{"compound": "CoZr4As", "space_group": "P4/mcc", "method": "PBE", "volume [Å3/atom]": 19.4}
{"compound": "SnC3O8", "space_group": "C2", "method": "PBEsol", "volume [Å3/atom]": 9.4}
{"compound": "MgKH3", "space_group": "Pm-3m", "system": "biaxial ε_∥ = +1.5%, (001) plane", "measured": "unstrained MgKH3 (Pm-3m): volume 13.04 Å³/atom (diffraction)", "method": "r2SCAN", "volume [Å3/atom]": 12.9}
{"compound": "AsSbSTe2", "space_group": "R3m", "system": "pressure: 1 GPa", "method": "PBE+D3(BJ)", "volume [Å3/atom]": 25.9}